Calculated properties

Within HSE06, a sheet of Cd2AsPO6 (remark: doubtful) is found to have a VBM depth below vacuum of 8.4 eV.
Measurements on CdTe (F-43m) find a volume of 34.01 Å³/atom (diffraction). Within BLYP+D3(BJ)+SOC, zinc-blende CdTe in F-43m is found to have a volume per atom of 35 Å³/atom.
Experiment gives Bi2GeTe4 (R-3m) a band gap of 0.18 eV. Bi2GeTe4 in R-3m, #166 was studied in LDA, where its calculated largest spacing between adjacent energy levels near the Fermi level equals 0.520 eV and its calculated energy gap between occupied and unoccupied states equals 0.520 eV.
Within MS2, a sheet of ScGe2SbS5 in P3m1 (1 layer) (remark: doubtful) is found to have a VBM depth below vacuum of 6.6 eV.
Within PBEsol, the AgCdLi2(100) surface in F-43m, #216 (9.2 Å film) is found to have a mean distance to the closest neighbouring atom of 2.743 angstrom, a vertical distance between the film's topmost and bottommost nuclei of 7.115 angstrom and a shortest interatomic distance of 2.703 angstrom.
A neutral interstitial nitrogen atom (N_i) in Al in Fm-3m, #225 (36-atom cell, from the pure elements) was studied in MACE-MPA-0 (machine-learned potential), where its energy of formation equals -1.1 eV.
Within PBE, a neutral Al vacancy (next to 1 As and 3 P) in Al2PAs in R3m (28-atom cell) (remark: doubtful: the moment doesn't fit the electron count, so bands are partly filled on this k-mesh) is found to have a net spin magnetization integrated over the cell of 2.789 μ_B and a largest single-site spin moment (m_max) of 0.197 μ_B.
Within PBEsol, a neutral nitrogen vacancy (V_N) (site 3 of 4) in CN4Nb2Ti3 in Cm, #8 (30-atom cell) is found to have a density of states within about 0.4 eV of the Fermi energy of 0.401 states/eV per atom.
Experiment gives the (10-10) surface of O2Si (P3121) a surface energy of 1.03 J/m² (quartz, (10-10) face). A (10-10)-oriented surface of low quartz (O2Si) (10.0 Å film) was studied in PBEsol, where its surface formation energy equals 2.0 J/m².
In experiments on bulk Pd (phase not stated), the band gap is 0 eV (a metal, no gap). The (0001) surface of hcp Pd in P63/mmc (6.8 Å film) was studied in PBE, where its calculated band gap equals 0.0 eV.
Within HSE06, a 2D sheet of brucite-type H2MnO2 (3 layers) (remark: not the ground state) is found to have an EA of 1.4 eV.
Te substituting for Sb (next to 3 Al and 1 Ga) in Ga2AlAsSb2 in P3m1 (1 in 8) was studied in PET-OMAD-S (machine-learned potential), where its energy of substitution equals -0.4 eV.
A neutral arsenic vacancy (V_As) in ordered In0.5Al0.5As0.5P0.5 in Pmm2, #25 (32-atom cell) was studied in PBEsol, where its average outward displacement of the defect's nearest neighbors equals -0.242 angstrom and its largest host-atom relaxation distance equals 0.531 angstrom.
Within PBE, the (11-20) surface of Si2CGe in P3m1 (8.6 Å film) (remark: doubtful: it includes the strain energy of another functional's geometry) is found to have a surface formation energy of 0.2 J/m².
The (11-20) surface of ThAl2 in P6/mmm (11.0 Å film) was studied in LDA (VWN), where its density of states within about 0.2 eV of the Fermi energy equals 0.706 states/eV per atom.
Experiment gives bulk RbBr (Fm-3m) an optical gap of 6.6 eV (lowest absorption peak). Within RPBE, the (110) surface of RbBr in Pm-3m (16.8 Å film) is found to have a calculated band gap of 3.9 eV.
Within PET-OMat-S (machine-learned potential), the orthorhombic MnP(100) surface (5.2 Å film) is found to have a surface formation energy of 2.3 J/m².
Within PBE+D3(BJ), a 2D sheet of HfS2Se2Sn in P2/m, #10 (1 layer) (remark: doubtful) is found to have a work function Φ of 6.1 eV.
Within PBE, a lead dopant on a scandium site (Pb_Sc) in O7Sc2Ti2 in C2/m, #12 (16.7% Pb) is found to have a net spin magnetization integrated over the cell of 0.999 μ_B and a largest single-site spin moment (m_max) of 0.241 μ_B.
Al3Ge3H3PbSr2 in R3, #146 was studied in PET-MAD-S 1.6 (machine-learned potential), where its E_form equals -0.3 eV per atom.
A neutral Zr-on-Ti antisite (site 1 of 3) in ZrTi5N6 in C2/m (24-atom cell) was studied in r²SCAN+D3(BJ)-ATM, where its density of states within about 0.4 eV of the Fermi energy equals 0.391 states/eV per atom.
Within PBE, an indium dopant on a silicon site (In_Si) in FeSi-type CoSi (1 in 16) (remark: doubtful) is found to have an energy of substitution of 2.7 eV.
Ge2LuNbO8 in I-4m2, #119 was studied in SevenNet-l3i5 (machine-learned potential), where its Hill-averaged shear modulus G_H equals 76.77 GPa, its aggregate Young's modulus Y (VRH) equals 202.7 GPa, its c11 equals 320.7 GPa, its c12 equals 79.86 GPa, its c13 equals 125.0 GPa and its c33 equals 414.5 GPa.
Within PET-OMAD-S (machine-learned potential), ordered Hg0.5Zn0.5Se0.5S0.5 in P3m1, #156 is found to have a B_0 of 58 GPa.